DFT results

ordered Sc0.5In0.5N (P4/nmm, No. 129), +1.5% biaxial strain in (001), no Poisson relaxation
functional: DFT-HSE06
theoretical smallest direct gap: 1.742 eV

GePtO4 (P2/m)
functional: DFT-r2SCAN
theoretical smallest direct gap: 0.547 eV

CN (Pnnm), +1% uniaxial strain along [010]
functional: WC
theoretical smallest direct gap: 4.724 eV

ordered Mg0.25Zn0.75O (P-4m2, No. 115)
functional: r2SCAN+D3(BJ)
theoretical smallest direct gap: 1.720 eV
experiment: Mg0.25Zn0.75O (alloy, wurtzite, P63mc): band gap = 3.8 eV (film, 300 K, optical absorption)